According to RPBE, the (010) facet of CuGaSeTe (Cc) (12.5 Å thick) has a theoretical smallest direct gap of 0.986 eV. Measurements on CuGaSeTe (I-42d) find a band gap of 1.5 eV (film, optical transmittance and reflectance).

At the PBE+D3(BJ) level, a sheet of InGaSSe (R3m) (2 layers) shows an ionization energy of 5.8 eV.

At the PBE level, the (001) surface of TaSTe (F-43m) (10.6 Å film) shows a mean distance to the nearest neighbour of 2.549 Å, a distance between the film's outermost nuclei of 9.332 Å and a shortest distance between two atoms of 2.359 Å.

At the PBEsol level, CdHg3Te4 (P-43m) shows an energy of mixing from CdTe and HgTe in the F-43m structure of 3.261 meV/atom.

At the RPBE level, Co2AlPb2 (P-3m1) shows a density of states within about 0.2 eV of the Fermi level of 0.836 states/eV per atom.

At the WC level, HfZrN2 (P-6m2) (remark: doubtful: it includes the strain energy of another functional's geometry) shows a formation energy of -2.1 eV per atom.

At the rev-vdW-DF2 level, a free-standing 2D crystal of NiTiCl6 (R3) (thickness 1 layer) (remark: doubtful) shows an electron effective mass of 5.53 electron masses.

At the SevenNet-l3i5 (machine-learned potential) level, Cd4SnSiO8 (P2/m) shows a volume of 12 Å³ per atom.

At the MACE-MPA-0 (machine-learned potential) level, GeSn3Si2N8 (Pm) shows a bulk modulus of 142 GPa.

At the LDA level, PtAgMg (Imma) shows a density of states within about 0.4 eV of the Fermi level of 0.405 states/eV per atom.

At the PBE level, the (10-10) facet of TiCoSi (P-62m) (20.9 Å thick) shows a density of states within about 0.2 eV of the Fermi level of 0.878 states/eV per atom.

According to PBEsol, a film, in (111) orientation, of HfIr3 (around 9 angstroms thick, outermost hafnium swapped out for zirconium) has a mean distance to the nearest neighbour of 2.717 Å, a height between the outermost atoms of 6.827 Å and a distance from a replaced site to the nearest atom of the rest of the film of 2.774 Å.

At the PBE level, the point defect Al_Ni in C15 ScNi2 (1/16 substitution) shows a lattice constant a of 6.953 Å, a mean distance from the doped site to its 6 nearest neighbours of 2.441 Å and a change in volume per atom of 1.578 %.

At the optB86b-vdW level, a free-standing 2D crystal of WMoS2Se2 (Cm) (3L) (remark: doubtful) shows an ionization energy of 4.1 eV.

At the LDA level, the point defect Ga_Hg in CdHgTe2 (P3m1) (1/9 substitution) shows a lattice constant a of 4.564 Å, a lattice constant c of 7.390 Å, a mean distance from the doped site to its 4 nearest neighbours of 2.673 Å and a change in volume per atom of -0.309 %.

According to r2SCAN, the (100) facet of GeSc2SeTe3 (Imm2) (8.7 Å thick) (remark: doubtful: it includes the strain energy of another functional's geometry) has a surface energy of 0.2 J/m².

According to PBEsol, the neutral point defect V_Pt (next to 2 Pt, 6 Si and 2 Ti) in TiPtSi2 (Pm) (32 atoms per supercell) has a density of states within about 0.4 eV of the Fermi level of 0.634 states/eV per atom.

According to PBEsol, Mo substituting for Cr in CrCo2Al (Fm-3m) (1 in 8) has a density of states within about 0.4 eV of the Fermi level of 0.839 states/eV per atom, a spin polarisation near the Fermi level of 81.94 %, a net spin moment of the cell of 24 μB and a largest spin moment on one atom of 1.741 μB.

At the PBEsol level, the neutral point defect H_i in Se (P3_121) (27-atom simulation cell, -1% equibiaxial strain parallel to (0001)) shows a theoretical gap between filled and empty levels of 0.000 eV.

At the r2SCAN+rVV10 level, the neutral point defect H_i in moncheite (PtTe2) (27 atoms per supercell) shows a density of states within about 0.4 eV of the Fermi level of 0.353 states/eV per atom.

At the PBE level, the (10-10) facet of Ir2AlSi2 (P-3m1) (10.7 Å thick) shows a density of states within about 0.2 eV of the Fermi level of 0.376 states/eV per atom.

At the PBE level, the (100) facet of Ru2GeSi (P2_1) (4.8 Å thick) shows a work function of 4.4 eV.

At the r2SCANh level, tetragonal PbTiO3 (P4mm) shows a theoretical widest gap near the Fermi level of 2.767 eV and a theoretical gap between filled and empty levels of 2.767 eV.

At the MACE-MPA-0+D3(BJ) (machine-learned potential) level, Na5Cl3Br2 (C2/m) shows a bulk modulus of 23 GPa.